Q: What does r2SCAN give for Sr2LaSi6 (P6/mmm)?
A: The unscreened Drude plasma energy is 4.95 eV, the minimum principal-axis bare plasma energy ħω_p,min is 3.09 eV, the energy of the lowest plasmon mode is 13.79 eV, the plasmonic figure of merit −ε′/ε″ at 633 nm is 1.6, the solar absorptance αs (opaque) is 35 % and the visible light transmittance of a 10 nm film is 55 %.

Q: What does r2SCAN give for tetragonal Au₅BiZn₄ (P4/mmm, no. 123)?
A: The unscreened Drude plasma energy is 6.76 eV, the minimum principal-axis bare plasma energy ħω_p,min is 5.71 eV, the energy of the lowest plasmon mode is 11.41 eV, the plasmonic figure of merit −ε′/ε″ at 633 nm is 0.89, the solar absorptance αs (opaque) is 21 % and the visible light transmittance of a 10 nm film is 17 %.

Q: What does r2SCAN give for orthorhombic Ru₄TiV₃ (Pmmm, no. 47)?
A: The unscreened Drude plasma energy is 5.03 eV, the minimum principal-axis bare plasma energy ħω_p,min is 4.21 eV, the energy of the lowest plasmon mode is 10.91 eV, the solar absorptance αs (opaque) is 38 %, the visible light transmittance of a 10 nm film is 11 % and the bandwidth of hyperbolic dispersion is 0.00 eV.

Task: estimate the r2SCAN result for tetragonal Ga₅LaRu (P4/mmm, no. 123).
Answer: unscreened Drude plasma energy 4.72 eV, minimum principal-axis bare plasma energy ħω_p,min 4.40 eV, energy of the lowest plasmon mode 14.28 eV, solar absorptance αs (opaque) 41 %, visible light transmittance of a 10 nm film 23 % and bandwidth of hyperbolic dispersion 0.00 eV

Q: What does r2SCAN give for RhBiSb (P21/c)?
A: The unscreened Drude plasma energy is 2.35 eV, the minimum principal-axis bare plasma energy ħω_p,min is 2.19 eV, the energy of the lowest plasmon mode is 16.77 eV, the solar absorptance αs (opaque) is 44 %, the visible light transmittance of a 10 nm film is 16 % and the bandwidth of hyperbolic dispersion is 0.00 eV.

Q: What does r2SCAN give for TiPt2Au (P4/mmm)?
A: The unscreened Drude plasma energy is 4.33 eV, the minimum principal-axis bare plasma energy ħω_p,min is 3.48 eV, the energy of the lowest plasmon mode is 11.39 eV, the solar absorptance αs (opaque) is 44 %, the visible light transmittance of a 10 nm film is 13 % and the bandwidth of hyperbolic dispersion is 0.00 eV.

Q: What does r2SCAN give for tetragonal Ga₄La₂PtRh₃ (P4̄m2, no. 115)?
A: The unscreened Drude plasma energy is 4.06 eV, the minimum principal-axis bare plasma energy ħω_p,min is 3.09 eV, the energy of the lowest plasmon mode is 13.09 eV, the solar absorptance αs (opaque) is 39 %, the visible light transmittance of a 10 nm film is 25 % and the bandwidth of hyperbolic dispersion is 0.00 eV.

Task: estimate the r2SCAN result for MnNiZn2 (I4/mmm).
Answer: unscreened Drude plasma energy 6.29 eV, minimum principal-axis bare plasma energy ħω_p,min 5.82 eV, energy of the lowest plasmon mode 14.31 eV, plasmonic figure of merit −ε′/ε″ at 633 nm 0.02, solar absorptance αs (opaque) 39 % and visible light transmittance of a 10 nm film 26 %

Task: estimate the r2SCAN result for rhombohedral La₃Pt₄ (R3̄, no. 148).
Answer: unscreened Drude plasma energy 2.46 eV, minimum principal-axis bare plasma energy ħω_p,min 2.07 eV, energy of the lowest plasmon mode 12.02 eV, solar absorptance αs (opaque) 47 %, visible light transmittance of a 10 nm film 25 % and bandwidth of hyperbolic dispersion 0.00 eV

Task: estimate the r2SCAN result for monoclinic MoVW (C2/m, no. 12).
Answer: unscreened Drude plasma energy 6.73 eV, minimum principal-axis bare plasma energy ħω_p,min 6.60 eV, energy of the lowest plasmon mode 11.03 eV, plasmonic figure of merit −ε′/ε″ at 633 nm 0.01, solar absorptance αs (opaque) 35 % and visible light transmittance of a 10 nm film 16 %

Q: What does r2SCAN give for orthorhombic AlGa₅Ir₆ (Immm, no. 71)?
A: The unscreened Drude plasma energy is 4.74 eV, the minimum principal-axis bare plasma energy ħω_p,min is 4.64 eV, the energy of the lowest plasmon mode is 19.88 eV, the solar absorptance αs (opaque) is 47 %, the visible light transmittance of a 10 nm film is 30 % and the bandwidth of hyperbolic dispersion is 0.00 eV.

Task: estimate the r2SCAN result for trigonal As₂CrMn (P3̄m1, no. 164).
Answer: unscreened Drude plasma energy 4.42 eV, energy of the lowest plasmon mode 18.71 eV, solar absorptance αs (opaque) 48 %, visible light transmittance of a 10 nm film 32 %, bandwidth of hyperbolic dispersion 0.00 eV and average interband ε₂ between 800 and 2500 nm 22

Task: estimate the r2SCAN result for Mg2WIr5B2 (P4/mbm).
Answer: unscreened Drude plasma energy 3.59 eV, minimum principal-axis bare plasma energy ħω_p,min 2.85 eV, energy of the lowest plasmon mode 17.59 eV, solar absorptance αs (opaque) 48 %, visible light transmittance of a 10 nm film 25 % and bandwidth of hyperbolic dispersion 0.00 eV

Q: What does r2SCAN give for EuIr2Si2 (I4/mmm)?
A: The unscreened Drude plasma energy is 3.23 eV, the minimum principal-axis bare plasma energy ħω_p,min is 2.73 eV, the energy of the lowest plasmon mode is 16.92 eV, the solar absorptance αs (opaque) is 48 %, the visible light transmittance of a 10 nm film is 33 % and the bandwidth of hyperbolic dispersion is 0.00 eV.
Experiment gives it a plasma energy of 3 eV (single crystal, infrared reflectivity).

Task: estimate the r2SCAN result for orthorhombic GaScSnZn (Pmmm, no. 47).
Answer: unscreened Drude plasma energy 6.47 eV, minimum principal-axis bare plasma energy ħω_p,min 6.17 eV, energy of the lowest plasmon mode 14.18 eV, plasmonic figure of merit −ε′/ε″ at 633 nm 0.28, solar absorptance αs (opaque) 32 % and visible light transmittance of a 10 nm film 14 %

Task: estimate the r2SCAN result for cubic CoZn₇ (Fm3̄m, no. 225).
Answer: unscreened Drude plasma energy 6.58 eV, energy of the lowest plasmon mode 12.86 eV, plasmonic figure of merit −ε′/ε″ at 633 nm 0.20, solar absorptance αs (opaque) 31 %, visible light transmittance of a 10 nm film 12 % and average interband ε₂ between 800 and 2500 nm 35

Task: estimate the r2SCAN result for orthorhombic PdSn₂Sr (Cmcm, no. 63).
Answer: unscreened Drude plasma energy 4.42 eV, minimum principal-axis bare plasma energy ħω_p,min 4.10 eV, energy of the lowest plasmon mode 12.32 eV, solar absorptance αs (opaque) 46 %, visible light transmittance of a 10 nm film 31 % and bandwidth of hyperbolic dispersion 0.00 eV

Q: What does r2SCAN give for hexagonal AuMg₃Y₃Zn₂ (P6̄2m, no. 189)?
A: The unscreened Drude plasma energy is 3.56 eV, the minimum principal-axis bare plasma energy ħω_p,min is 2.71 eV, the energy of the lowest plasmon mode is 3.73 eV, the optical transparency window width ΔE above the plasmon is 0.00 eV, the plasmonic figure of merit −ε′/ε″ at 633 nm is 0.52 and the solar absorptance αs (opaque) is 36 %.

Q: What does r2SCAN give for tetragonal NiRhTa₂ (I4/mmm, no. 139)?
A: The unscreened Drude plasma energy is 6.28 eV, the minimum principal-axis bare plasma energy ħω_p,min is 6.12 eV, the energy of the lowest plasmon mode is 15.47 eV, the plasmonic figure of merit −ε′/ε″ at 633 nm is 0.29, the solar absorptance αs (opaque) is 34 % and the visible light transmittance of a 10 nm film is 17 %.

Task: estimate the r2SCAN result for trigonal Ag₃Au₂Sc₄ (P3̄m1, no. 164).
Answer: unscreened Drude plasma energy 3.06 eV, minimum principal-axis bare plasma energy ħω_p,min 2.92 eV, energy of the lowest plasmon mode 11.19 eV, plasmonic figure of merit −ε′/ε″ at 633 nm 0.59, solar absorptance αs (opaque) 40 % and visible light transmittance of a 10 nm film 45 %

Q: What does r2SCAN give for tetragonal Ga₂Pt₉Ta (P4/mmm, no. 123)?
A: The unscreened Drude plasma energy is 2.78 eV, the solar absorptance αs (opaque) is 42 %, the visible light transmittance of a 10 nm film is 10 %, the bandwidth of hyperbolic dispersion is 0.00 eV and the average interband ε₂ between 800 and 2500 nm is 28.

Q: What does r2SCAN give for monoclinic Cu₃Pd₂ (C2/m, no. 12)?
A: The unscreened Drude plasma energy is 5.89 eV, the minimum principal-axis bare plasma energy ħω_p,min is 5.50 eV, the plasmonic figure of merit −ε′/ε″ at 633 nm is 0.54, the solar absorptance αs (opaque) is 34 %, the visible light transmittance of a 10 nm film is 28 % and the bandwidth of hyperbolic dispersion is 0.00 eV.

Task: estimate the r2SCAN result for trigonal Al₂CNZr₄ (P3̄m1, no. 164).
Answer: unscreened Drude plasma energy 3.54 eV, minimum principal-axis bare plasma energy ħω_p,min 3.05 eV, energy of the lowest plasmon mode 15.81 eV, solar absorptance αs (opaque) 48 %, visible light transmittance of a 10 nm film 26 % and bandwidth of hyperbolic dispersion 0.00 eV

Q: What does r2SCAN give for monoclinic Sc₂Si₄Zr₃ (P2₁/c, no. 14)?
A: The unscreened Drude plasma energy is 2.32 eV, the energy of the lowest plasmon mode is 16.85 eV, the solar absorptance αs (opaque) is 50 %, the visible light transmittance of a 10 nm film is 29 %, the bandwidth of hyperbolic dispersion is 0.00 eV and the average interband ε₂ between 800 and 2500 nm is 30.

Q: What does r2SCAN give for Nb2V3P2 (C2/m)?
A: The unscreened Drude plasma energy is 3.25 eV, the minimum principal-axis bare plasma energy ħω_p,min is 3.05 eV, the energy of the lowest plasmon mode is 21.47 eV, the plasmonic figure of merit −ε′/ε″ at 633 nm is 0.01, the solar absorptance αs (opaque) is 41 % and the visible light transmittance of a 10 nm film is 20 %.

Q: What does r2SCAN give for monoclinic BaGePd₄ (C2/m, no. 12)?
A: The unscreened Drude plasma energy is 2.99 eV, the minimum principal-axis bare plasma energy ħω_p,min is 2.49 eV, the plasmonic figure of merit −ε′/ε″ at 633 nm is 0.09, the solar absorptance αs (opaque) is 44 %, the visible light transmittance of a 10 nm film is 31 % and the bandwidth of hyperbolic dispersion is 0.00 eV.

Task: estimate the r2SCAN result for monoclinic Cu₂GaPt (P2₁/m, no. 11).
Answer: unscreened Drude plasma energy 5.39 eV, minimum principal-axis bare plasma energy ħω_p,min 4.39 eV, energy of the lowest plasmon mode 16.50 eV, plasmonic figure of merit −ε′/ε″ at 633 nm 0.39, solar absorptance αs (opaque) 35 % and visible light transmittance of a 10 nm film 27 %

Q: What does r2SCAN give for tetragonal CoRuSi (P4/nmm, no. 129)?
A: The unscreened Drude plasma energy is 3.07 eV, the minimum principal-axis bare plasma energy ħω_p,min is 2.75 eV, the energy of the lowest plasmon mode is 22.95 eV, the solar absorptance αs (opaque) is 43 %, the visible light transmittance of a 10 nm film is 24 % and the bandwidth of hyperbolic dispersion is 0.00 eV.

Q: What does r²SCAN+rVV10 give for monoclinic GeLa₆S₃Sb₂ (C2/m, no. 12)?
A: The unscreened Drude plasma energy is 3.29 eV, the minimum principal-axis bare plasma energy ħω_p,min is 3.16 eV, the energy of the lowest plasmon mode is 11.34 eV, the solar absorptance αs (opaque) is 65 %, the visible light transmittance of a 10 nm film is 49 % and the bandwidth of hyperbolic dispersion is 0.00 eV.

Q: What does r2SCAN give for rhombohedral Ca₂MgZn₃ (R3̄m, no. 166)?
A: The unscreened Drude plasma energy is 5.66 eV, the minimum principal-axis bare plasma energy ħω_p,min is 5.34 eV, the energy of the lowest plasmon mode is 11.22 eV, the plasmonic figure of merit −ε′/ε″ at 633 nm is 1.7, the solar absorptance αs (opaque) is 22 % and the visible light transmittance of a 10 nm film is 39 %.

Task: estimate the r2SCAN result for hexagonal Al₂Cu₄HfZr (P6̄m2, no. 187).
Answer: unscreened Drude plasma energy 3.76 eV, minimum principal-axis bare plasma energy ħω_p,min 3.66 eV, energy of the lowest plasmon mode 14.77 eV, solar absorptance αs (opaque) 49 %, visible light transmittance of a 10 nm film 21 % and bandwidth of hyperbolic dispersion 0.00 eV

Task: estimate the r2SCAN result for monoclinic CHfZr (C2/m, no. 12).
Answer: unscreened Drude plasma energy 3.87 eV, minimum principal-axis bare plasma energy ħω_p,min 3.17 eV, energy of the lowest plasmon mode 17.38 eV, plasmonic figure of merit −ε′/ε″ at 633 nm 0.15, solar absorptance αs (opaque) 48 % and visible light transmittance of a 10 nm film 37 %